Computed values

Formula & Symmetry & Case & Method & Result & experiment \\
\hline
LiBiO$_{3}$ & R$\bar{3}$c, No. 167 & - & SevenNet-0 (machine-learned potential) & elastic tensor component C$_{44}$ 59.05 GPa; Poisson's ratio ν$_{H}$ in the Hill approximation 0.278; isotropic aggregate V$_{P}$ 4.915 km s⁻¹; transverse elastic wave velocity in the polycrystal 2.727 km s⁻¹; Θ$_{D}$ (elastic) 387.8 K & - \\
HgS & P6$_{3}$mc, No. 186 & input structure: variant 2 in space group P63mc & PBEsol & elastic tensor component C$_{44}$ 13.27 GPa; total energy with respect to the P63mc structure (form 1) 0.05 meV/atom; Poisson's ratio ν$_{H}$ in the Hill approximation 0.379; isotropic aggregate V$_{P}$ 3.269 km s⁻¹; transverse elastic wave velocity in the polycrystal 1.441 km s⁻¹; Θ$_{D}$ (elastic) 164.4 K & HgS (cinnabar, P3121): longitudinal speed of sound 2.4 km/s, transverse speed of sound 1.27 km/s; HgS (phase not stated): Debye temperature 152 K (calorimetric, extrapolated to 0 K) \\
AuCuSnSb & P3m1, No. 156 & - & PET-MAD-S 1.6 (machine-learned potential) & elastic tensor component C$_{44}$ 26.57 GPa; Poisson's ratio ν$_{H}$ in the Hill approximation 0.346; isotropic aggregate V$_{P}$ 3.526 km s⁻¹; transverse elastic wave velocity in the polycrystal 1.713 km s⁻¹; Θ$_{D}$ (elastic) 207.5 K & - \\
Al4SbAs3 & P-43m & - & TPSS & elastic tensor component C$_{44}$ 48.25 GPa; Poisson's ratio ν$_{H}$ in the Hill approximation 0.258; empirically predicted hardness H$_{V}$ 5.651 GPa; isotropic aggregate V$_{P}$ 5.491 km s⁻¹; transverse elastic wave velocity in the polycrystal 3.138 km s⁻¹; Θ$_{D}$ (elastic) 355.9 K & - \\
YScGaN3 & P3m1 & - & PET-OMat-S (machine-learned potential) & elastic tensor component C$_{44}$ 60.99 GPa & - \\
ZrWMo$_{4}$N$_{6}$ & P3m1, No. 156 & - & PET-MAD-S 1.6 (machine-learned potential) & elastic tensor component C$_{44}$ 235.4 GPa; Poisson's ratio ν$_{H}$ in the Hill approximation 0.257; isotropic aggregate V$_{P}$ 7.267 km s⁻¹; transverse elastic wave velocity in the polycrystal 4.158 km s⁻¹; Θ$_{D}$ (elastic) 630.8 K & - \\
CdZn5STe5 & P3m1 & - & Stillinger-Weber (force field) & elastic tensor component C$_{44}$ 21.49 GPa & - \\
BeCrN$_{2}$ & P6$_{3}$/mmc, No. 194 & - & MACE-MPA-0 (machine-learned potential) & elastic tensor component C$_{44}$ 70.00 GPa; Poisson's ratio ν$_{H}$ in the Hill approximation 0.342; isotropic aggregate V$_{P}$ 8.980 km s⁻¹; transverse elastic wave velocity in the polycrystal 4.400 km s⁻¹; Θ$_{D}$ (elastic) 759.2 K & - \\
PbZnTe$_{2}$ & R$\bar{3}$m, No. 166 & - & PET-OMat-S (machine-learned potential) & elastic tensor component C$_{44}$ 13.42 GPa; Poisson's ratio ν$_{H}$ in the Hill approximation 0.395; isotropic aggregate V$_{P}$ 2.791 km s⁻¹; transverse elastic wave velocity in the polycrystal 1.163 km s⁻¹; Θ$_{D}$ (elastic) 127.0 K & - \\
NbZrTaO$_{6}$ & P3m1, No. 156 & - & MACE-MPA-0 (machine-learned potential) & elastic tensor component C$_{44}$ 121.4 GPa & - \\
PbZn2SSe2 & P-3m1 & - & PET-OMAD-S (machine-learned potential) & elastic tensor component C$_{44}$ 33.38 GPa & - \\
RbKMnF4 & I4mm & - & CHGNet 0.3.0+D3(BJ) (machine-learned potential) & elastic tensor component C$_{44}$ 9.46 GPa; Poisson's ratio ν$_{H}$ in the Hill approximation 0.337; isotropic aggregate V$_{P}$ 4.305 km s⁻¹; transverse elastic wave velocity in the polycrystal 2.133 km s⁻¹; Θ$_{D}$ (elastic) 274.9 K & - \\
ZrN & Fm$\bar{3}$m, No. 225 & in the unit cell of TiN & r2SCAN & elastic tensor component C$_{44}$ 131.0 GPa; Poisson's ratio ν$_{H}$ in the Hill approximation 0.327; isotropic aggregate V$_{P}$ 10.38 km s⁻¹; transverse elastic wave velocity in the polycrystal 5.269 km s⁻¹; Θ$_{D}$ (elastic) 829.4 K & unstrained ZrN (B1, Fm-3m): Debye temperature 515 K (calorimetric, computed per mole of metal atoms only, low-temperature specific heat) \\
B1 YS & - & - & PW91 & elastic tensor component C$_{44}$ 22.59 GPa; Poisson's ratio ν$_{H}$ in the Hill approximation 0.303; isotropic aggregate V$_{P}$ 5.663 km s⁻¹; transverse elastic wave velocity in the polycrystal 3.011 km s⁻¹; Θ$_{D}$ (elastic) 362.3 K & C44 30 GPa, Poisson's ratio 0.284 (NaCl type, polycrystal), longitudinal speed of sound 5.79 km/s (from the elastic constants, on a single crystal), transverse speed of sound 3.181 km/s (single crystal, isotropic average of ultrasonic single-crystal elastic constants), Debye temperature 387 K (NaCl structure, from elastic constants, from measured elastic constants) \\
TaVN2 & P3m1 & - & PET-MAD-S 1.6 (machine-learned potential) & elastic tensor component C$_{44}$ 33.51 GPa; Poisson's ratio ν$_{H}$ in the Hill approximation 0.408; isotropic aggregate V$_{P}$ 5.774 km s⁻¹; transverse elastic wave velocity in the polycrystal 2.279 km s⁻¹; Θ$_{D}$ (elastic) 338.6 K & - \\
Ti$_{3}$W$_{2}$Si$_{3}$ & P6$_{3}$/mcm, No. 193 & - & MACE-MPA-0 (machine-learned potential) & elastic tensor component C$_{44}$ 73.96 GPa & - \\
AgNiZn & P$\bar{6}$2m, No. 189 & - & SevenNet-0 (machine-learned potential) & elastic tensor component C$_{44}$ 35.78 GPa; Poisson's ratio ν$_{H}$ in the Hill approximation 0.426; isotropic aggregate V$_{P}$ 3.946 km s⁻¹; transverse elastic wave velocity in the polycrystal 1.415 km s⁻¹; Θ$_{D}$ (elastic) 196.3 K & - \\
In$_{3}$Ga$_{4}$N$_{2}$As$_{5}$ & R3m, No. 160 & - & PET-OMAD-S (machine-learned potential) & elastic tensor component C$_{44}$ 16.26 GPa; Poisson's ratio ν$_{H}$ in the Hill approximation 0.365; empirically predicted hardness H$_{V}$ 3.155 GPa; isotropic aggregate V$_{P}$ 4.153 km s⁻¹; transverse elastic wave velocity in the polycrystal 1.913 km s⁻¹; Θ$_{D}$ (elastic) 231.5 K & - \\
TiMoPt$_{3}$Co$_{3}$ & P$\bar{4}$m2, No. 115 & - & MACE-MPA-0 (machine-learned potential) & elastic tensor component C$_{44}$ 133.8 GPa; Poisson's ratio ν$_{H}$ in the Hill approximation 0.294; isotropic aggregate V$_{P}$ 5.384 km s⁻¹; transverse elastic wave velocity in the polycrystal 2.909 km s⁻¹; Θ$_{D}$ (elastic) 403.2 K & - \\
Ba$_{2}$AgInO$_{4}$ & P4/mmm, No. 123 & - & SevenNet-0 (machine-learned potential) & elastic tensor component C$_{44}$ 8.61 GPa; Poisson's ratio ν$_{H}$ in the Hill approximation 0.354 & - \\
face-centered cubic Ti & - & - & RPBE & elastic tensor component C$_{44}$ 58.48 GPa; Poisson's ratio ν$_{H}$ in the Hill approximation 0.334; isotropic aggregate V$_{P}$ 5.826 km s⁻¹; transverse elastic wave velocity in the polycrystal 2.910 km s⁻¹; Θ$_{D}$ (elastic) 372.2 K & Ti (P63/mmc): Poisson's ratio 0.32 (polycrystal, 295 K), longitudinal speed of sound 6130 m/s (293 K), transverse speed of sound 3182 m/s (293 K); Ti (phase not stated): Debye temperature 420 K (mostly from low-temperature calorimetry) \\
SnZnSeTe & R3m & - & LDA & elastic tensor component C$_{44}$ -14.55 GPa & - \\
Sc$_{2}$InAlN$_{4}$ & R$\bar{3}$m, No. 166 & - & PET-OMat-S (machine-learned potential) & elastic tensor component C$_{44}$ 92.16 GPa; Poisson's ratio ν$_{H}$ in the Hill approximation 0.266; isotropic aggregate V$_{P}$ 7.955 km s⁻¹; transverse elastic wave velocity in the polycrystal 4.493 km s⁻¹; Θ$_{D}$ (elastic) 666.4 K & - \\
Hg$_{2}$PF & R3m, No. 160 & - & PET-MAD-S 1.6 (machine-learned potential) & elastic tensor component C$_{44}$ 6.00 GPa; Poisson's ratio ν$_{H}$ in the Hill approximation 0.421; isotropic aggregate V$_{P}$ 2.477 km s⁻¹; transverse elastic wave velocity in the polycrystal 0.916 km s⁻¹; Θ$_{D}$ (elastic) 108.2 K & - \\